formula  symmetry  system  method  remark  result  experimental value
2H-MoTe2  P63/mmc, no. 194  -  HSE06@PBE  -  calculated widest gap near the Fermi level 1.115 eV; calculated gap between filled and empty levels 1.115 eV  band gap = 0.88 eV (2H, 300 K, infrared measurement at ambient conditions)
Si5P6O25  R-3, no. 148  neutral Si monovacancy (VSi) (site 3 of 3), supercell of 36 atoms  r²SCAN  -  calculated widest gap near the Fermi level 5.311 eV; calculated gap between filled and empty levels 0.000 eV  -
3C-SiC  F-43m, no. 216  -  r²SCAN  -  calculated widest gap near the Fermi level 1.746 eV; calculated gap between filled and empty levels 1.746 eV  band gap = 2.2 eV (3C, bulk)
ordered Al0.75In0.25N  P-43m, no. 215  neutral In monovacancy (VIn), supercell of 32 atoms  PBEsol  -  calculated widest gap near the Fermi level 1.634 eV; calculated gap between filled and empty levels 0.643 eV  -
ordered W0.75Mo0.25S2  P-6m2, no. 187  -  r2SCANh  -  calculated widest gap near the Fermi level 1.299 eV; calculated gap between filled and empty levels 1.299 eV  W0.75Mo0.25S2 (alloy, P63/mmc): optical gap = 1.9 eV (1 layer, reflectance contrast at room temperature)
MgTa2O6  Pmn21, no. 31  neutral Mg monovacancy (VMg), supercell of 36 atoms  PBE  -  calculated widest gap near the Fermi level 3.033 eV; calculated gap between filled and empty levels 0.000 eV  undoped MgTa2O6 (P42/mnm): band gap = 4.28 eV (absorption edge in optical transmission)
InAlSb2  P-4m2  under -2.25% of biaxial strain in the (001) plane  HSE06@PBE  doubtful: the step to a band edge, which was taken from another method's bands, may not hold here  calculated widest gap near the Fermi level 1.199 eV; calculated gap between filled and empty levels 1.199 eV  -
HAlO2  -  neutral O monovacancy (VO) (4-fold site) in a sheet, supercell of 32 atoms  HSE06  -  calculated widest gap near the Fermi level 3.034 eV; calculated gap between filled and empty levels 2.775 eV  -
InAl2P3  P3m1, no. 156  Cd atom occupying an In lattice site (CdIn), biaxially strained by -2.4% in the (0001) plane ({111} in cubic notation), substituted fraction 1/4  revTPSS  -  calculated widest gap near the Fermi level 0.852 eV; calculated gap between filled and empty levels 0.000 eV  -
LiH2N  C2, no. 5  neutral Li monovacancy (VLi) (14-fold site), supercell of 32 atoms  HSE06  -  calculated widest gap near the Fermi level 3.455 eV; calculated gap between filled and empty levels 0.000 eV; net spin moment of the cell 1 μB; largest spin moment on one atom 0.193 μB  -
ferroelectric LiTaO3  R3c  Ru substituting for Ta, 1 in 8  r²SCAN  doubtful  calculated widest gap near the Fermi level 1.359 eV  undoped LiTaO3 (R3c): band gap = 4.5 eV (UV absorption edge)
soda niter (NaNO3)  -  -  PBEsol  -  calculated widest gap near the Fermi level 3.046 eV; calculated gap between filled and empty levels 3.046 eV  -
Cs4PdPtC4  P-3m1, no. 164  Ag atom occupying a Pd lattice site (AgPd), 1/4 substitution  HSE06  -  calculated widest gap near the Fermi level 1.646 eV; calculated gap between filled and empty levels 0.000 eV; largest spin moment on one atom 0.038 μB  -
CdMnS2  R3m, no. 160  -  PBEsol  -  calculated widest gap near the Fermi level 0.266 eV; calculated gap between filled and empty levels 0.266 eV  Mn0.5Cd0.5S (alloy): optical gap = 2.24 eV (powder, direct-gap plot, (αhν)^2, diffuse reflectance Tauc plot)
Pb2Mg3As2O2  I4/mmm, no. 139  neutral Mg self-interstitial (Mg_i), supercell of 36 atoms  r2SCAN+rVV10  -  calculated widest gap near the Fermi level 0.654 eV; calculated gap between filled and empty levels 0.654 eV  -
Bi3SbS3Te3  -  neutral S vacancy (next to 5 Bi and 1 Sb) in a sheet, 20-atom cell  HSE06@PBE  -  calculated widest gap near the Fermi level 0.841 eV; calculated gap between filled and empty levels 0.551 eV  -
ordered Ge0.2Si0.8  C2/m, no. 12  neutral Ge-on-Si antisite (GeSi) (site 1 of 4), supercell of 30 atoms  HSE06@PBE  -  calculated widest gap near the Fermi level 1.258 eV; calculated gap between filled and empty levels 1.258 eV  Ge0.2Si0.8 (alloy, amorphous): optical gap = 1.62 eV (film, hydrogenated (a-Si1-xGex:H), glow discharge)
In4AlP3As2  R3m  Zn substituting for In (site 4 of 4), 25% Zn  PBE  -  calculated widest gap near the Fermi level 0.356 eV; calculated gap between filled and empty levels 0.000 eV  -
LiGaSSe  Pmn21  -  PBE  -  calculated widest gap near the Fermi level 0.705 eV; calculated gap between filled and empty levels 0.705 eV  -
GeSi2  P1, no. 1  Sn atom occupying a Si lattice site (SnSi) (site 2 of 8), 1/16 substitution  PBEsol  -  calculated widest gap near the Fermi level 0.226 eV; calculated gap between filled and empty levels 0.226 eV  -
Ruddlesden-Popper Ba2PbO4  I4/mmm, no. 139  Cl atom occupying an O lattice site (ClO) (next to 2 Pb), x_Cl = 25%  PBEsol+D3  -  calculated widest gap near the Fermi level 0.344 eV; calculated gap between filled and empty levels 0.000 eV  undoped Ba2PbO4 (I4/mmm): band gap = 1.45 eV (powder, diffuse reflectance)
GaAs  I-4m2  Sn substituting for As, under -3% of biaxial strain in the (001) plane, 1 in 16  PBEsol  -  calculated widest gap near the Fermi level 0.231 eV; calculated gap between filled and empty levels 0.000 eV  undoped GaAs (phase not stated): band gap = 1.42 eV (crystalline material)
InGaAl2Se6  P1, no. 1  neutral Ga self-interstitial (Ga_i), supercell of 30 atoms  PBEsol  -  calculated widest gap near the Fermi level 0.463 eV; calculated gap between filled and empty levels 0.000 eV  -
InAlO3  R3c, no. 161  -  LDA  -  calculated widest gap near the Fermi level 2.629 eV; calculated gap between filled and empty levels 2.629 eV  -
ordered AlAs0.5Sb0.5  R3m, no. 160  -  rSCAN  -  calculated widest gap near the Fermi level 0.844 eV; calculated gap between filled and empty levels 0.844 eV  -
rutile-type CaBr2  -  neutral Ca monovacancy (VCa), supercell of 24 atoms  PBEsol  doubtful: the moment doesn't fit the electron count, so bands are partly filled on this k-mesh  calculated widest gap near the Fermi level 4.433 eV; calculated gap between filled and empty levels 0.000 eV  -
Mg2CdZn3S6  P3m1, no. 156  neutral Mg-on-Zn antisite (MgZn) (site 1 of 3), supercell of 36 atoms  LDA  -  calculated widest gap near the Fermi level 1.784 eV; calculated gap between filled and empty levels 1.784 eV  -
Sn2GeSiO8  Cmm2, no. 35  neutral Sn monovacancy (VSn) (site 1 of 2), supercell of 24 atoms  LDA  doubtful: the moment doesn't fit the electron count, so bands are partly filled on this k-mesh  calculated widest gap near the Fermi level 1.890 eV; calculated gap between filled and empty levels 0.000 eV  -
ordered SnS0.5Se1.5  P3m1, no. 156  neutral Se monovacancy (VSe) (site 1 of 3), supercell of 24 atoms  PBE0@PBE  -  calculated widest gap near the Fermi level 1.297 eV; calculated gap between filled and empty levels 1.297 eV  -
MgScAlO4  R3m, no. 160  -  HSEsol  -  calculated widest gap near the Fermi level 5.801 eV; calculated gap between filled and empty levels 5.801 eV  -
Cd2SSe  P3m1  Te substituting for Se (site 1 of 3), 1 in 9  HSE06@PBE  -  calculated widest gap near the Fermi level 1.192 eV; calculated gap between filled and empty levels 1.192 eV  -
ordered Sn0.75Ge0.25O2  Immm, no. 71  Ga atom occupying a Sn lattice site (GaSn) (site 2 of 2), 1/6 substitution  HSEsol  -  calculated widest gap near the Fermi level 1.677 eV; calculated gap between filled and empty levels 0.000 eV; net spin moment of the cell 0.988 μB; largest spin moment on one atom 0.146 μB  -